Computed values

tetragonal ScP2S4I (space group P4/mmm) (pressure: 3 GPa) was studied in GGA-PBEsol, where its electronic DOS in a window of about ±0.2 eV centered on the Fermi energy equals 0.274 states/eV per atom.

Within PBE0@PBE, trigonal Li2CaSiO4 (space group P3121) is found to have a computed lowest direct band-gap energy E_dir of 7.685 eV.

tetragonal BaTiO3 (space group I4/m) (+1% equibiaxial strain in (001)) was studied in AM05, where its reciprocal of the direction-averaged inverse hole effective mass equals 2.275 m0.

As measured, ZnTe (P63mc) has a volume of 27.59 Å³/atom (diffraction). Within PBEsol+D3(BJ), wurtzite ZnTe (space group P63mc) is found to have a V/N of 27.0 Å³/atom.

Within GGA-PBEsol, orthorhombic AuCu3Sn4 (space group Pmma) ((001)-plane biaxial strain: +2%, cell clamped out of plane) is found to have an electronic DOS in a window of about ±0.4 eV centered on the Fermi energy of 0.351 states/eV per atom, an energy relative to the unstrained structure of 8.912 meV atom⁻¹ and an avg. in-plane stress (+ = tension) of 3.698 GPa.

orthorhombic SrZrSi2 (space group Amm2) was studied in GGA-PBEsol, where its V/N equals 21.9 Å³/atom.

orthorhombic Sr2ScMnO5F (space group Pmmm) (keeping the Sr2GaMnO5F lattice) was studied in HSEsol, where its magnetic moment per atom equals 0.30 Bohr magnetons per atom.

Within GGA-PBEsol, RuGe2 (space group Fm-3m) is found to have a softest optical mode frequency at q = 0 (negative if unstable) of 153.5 cm^-1.

Within GGA-PBEsol, tetragonal SrMnSi2 (space group I4/mmm) (pressure: 4 GPa) is found to have a magnetic moment per atom of 0.49 Bohr magnetons per atom.

Within LDA, MoSeTe (space group P63mc) is found to have a V/N of 21.9 Å³/atom.

Within GGA-PBE, orthorhombic BaPbSn2O6 (space group Pmm2) ((100)-plane biaxial strain: +2%, cell clamped out of plane) is found to have an avg. in-plane stress (+ = tension) of 5.149 GPa.

hexagonal GaBi5 (space group P-62m) was studied in GGA-PBE (remark: doubtful), where its electronic DOS in a window of about ±0.2 eV centered on the Fermi energy equals 0.609 states/eV per atom.

As measured, unstrained Ba2ZrTiO6 (alloy, Pm-3m) has a band gap of 3.3 eV (diffuse reflectance). tetragonal Ba2ZrTiO6 (space group P4/mmm) (+1.6% uniaxial deformation along [110]) was studied in r²SCAN, where its computed energy gap equals 2.17 eV.

Within LDA, rhombohedral SrGeF2I2 (space group R-3m) is found to have a formation energy of -1.95 eV/atom.

Within GGA-PBE, CdMn2ZnSe4 (space group Pm) (+1.5% biaxial strain in the (100) plane) is found to have a magnetic moment per atom of 0.00 Bohr magnetons per atom.

Within GGA-PBE, monoclinic GeSn2N4 (space group Pm) is found to have a crystal density of 5.633 g/cm³, a mean distance to the closest neighbouring atom of 1.956 angstrom, a cell length a of 8.575 angstrom, a b lattice parameter of 3.342 angstrom, a c lattice constant of 8.617 angstrom and an angle β between the conventional lattice vectors a and c of 119.1 deg.

Within revPBE, orthorhombic Ni3AgCu2In2 (space group Pmm2) is found to have an electronic DOS in a window of about ±0.2 eV centered on the Fermi energy of 0.633 states/eV per atom.

Within PET-OMat-S (machine-learned potential), tetragonal YSc2AlN4 (space group I4/mmm) (+3% uniaxial deformation along [100]) is found to have a V/N of 12.0 Å³/atom.

Within LDA, rhombohedral Sr2N (space group R-3m) is found to have an electronic DOS in a window of about ±0.2 eV centered on the Fermi energy of 0.298 states/eV per atom and a ⟨vF⟩ of 4.971 10⁵ m/s.

Within r²SCAN, SiC (space group I-4m2) (-1% biaxial strain in the (001) plane) (remark: doubtful) is found to have an energy relative to the unstrained structure of 1.399 meV atom⁻¹.

Within GGA-PBEsol, tetragonal Cu2Co2AsSb (space group P4mm) (+1.5% uniaxial deformation along [110]) is found to have a magnetic moment per atom of 0.02 Bohr magnetons per atom.

Within rev-vdW-DF2, monoclinic WMoO6 (space group P21/m) (P21/m atomic arrangement with 0% mixed pairs) is found to have a cell length a of 3.840 angstrom, a b lattice parameter of 3.738 angstrom, a c lattice constant of 14.21 angstrom, a crystal density of 6.122 g/cm³, a mean distance to the closest neighbouring atom of 1.788 angstrom and an angle β between the conventional lattice vectors a and c of 91.66 deg.

hexagonal AuCu2Sn (space group P-6m2) was studied in SevenNet-l3i5 (machine-learned potential), where its C11 equals 86.21 GPa, its C12 equals 105.2 GPa, its C13 equals 69.11 GPa, its C33 equals 138.9 GPa and its C44 equals 20.86 GPa.

Within PET-OMat-S (machine-learned potential), rhombohedral Ba2Zr2Ge3O12 (space group R-3) is found to have a C44 of 48.75 GPa, an isotropic Poisson ratio (VRH) of 0.321, a longitudinal wave speed cL in a polycrystal of 5.250 km/s, a transverse sound velocity vt of the polycrystalline aggregate of 2.696 km/s and a Debye temperature ΘD from the average sound velocity of 384.7 K.

trigonal HgZn3S3Se (space group P3m1) (+3% [1-100] uniaxial strain, lateral dimensions fixed) was studied in optB88-vdW, where its reciprocal of the direction-averaged inverse hole effective mass equals 0.350 m0.

trigonal HfTiS4 (space group P-3m1) (-2% equibiaxial strain in (0001)) was studied in PBE+D3(BJ) (remark: doubtful: the gap is so narrow that the bands may be crossed or inverted), where its computed lowest direct band-gap energy E_dir equals 0.443 eV.

Within GGA-PBE, YHfCoNi (space group Pmc21) (+2.4% uniaxial strain along [100], other dimensions held) is found to have a mean distance to the closest neighbouring atom of 2.631 angstrom, a shortest Ni–neighbor distance in the first coordination shell of 2.601 angstrom and a longest center-to-vertex distance in the Ni coordination polyhedron of 2.841 angstrom.

tetragonal BaSrTi2O6 (space group P4/mmm) (keeping the BaSrHf2O6 lattice) was studied in GGA-PBE, where its mean distance to the closest neighbouring atom equals 2.264 angstrom and its avg. NN distance at the Ti site (6 neighbors) equals 2.093 angstrom.

hexagonal PbSnSb2 (space group P-6m2) was studied in rSCAN, where its computed energy gap equals 0.00 eV.

Within PET-MAD-S 1.6 (machine-learned potential), cubic SrZrO3 (space group Pm-3m) (pressure: 5 GPa) is found to have a softest optical mode frequency at q = 0 (negative if unstable) of -62.56 cm^-1.

Within PET-MAD-S 1.6+D3(BJ) (machine-learned potential), monoclinic Mo4S7Se (space group Cm) (+0.5% uniaxial deformation along [010]) is found to have a V/N of 18.3 Å³/atom.

Within r²SCAN, tetragonal LaMnF6 (space group P42/mcm) is found to have a largest single-site spin moment (m_max) of 3.750 μ_B.